DFT results

| crystal | symmetry | system | theory | result | expt. |
|---|---|---|---|---|---|
| TiNbCN | R3m | neutral Nb vacancy, 28-atom cell | DFT-PBEsol | electronic density of states near the Fermi level (within about 0.4 eV) 0.296 states/eV per atom | - |
| C1 Hf2 O1 | R-3m | Ta-on-Hf substitution (Ta_Hf), on 1 of 14 sublattice sites | DFT-PBEsol | a-axis lattice constant 3.219 Å; unit cell dimension c 15.81 Å; mean distance between the dopant and its 6 nearest neighbours 2.272 Å; relative variation of the volume per atom -0.553 % | - |
| Au1 Mg3 | P63/mmc | Hg-on-Au substitution (Hg_Au), on 1 of 8 sublattice sites | DFT-PBE | substitutional energy 0.98 eV | - |
| O1 Zn1 | - | (10-10)-oriented surface, slab thickness = 5.6 Å | HSE06@PBE | IP 7.37 eV | ionisation energy = 7.82 eV ((10-10) face) |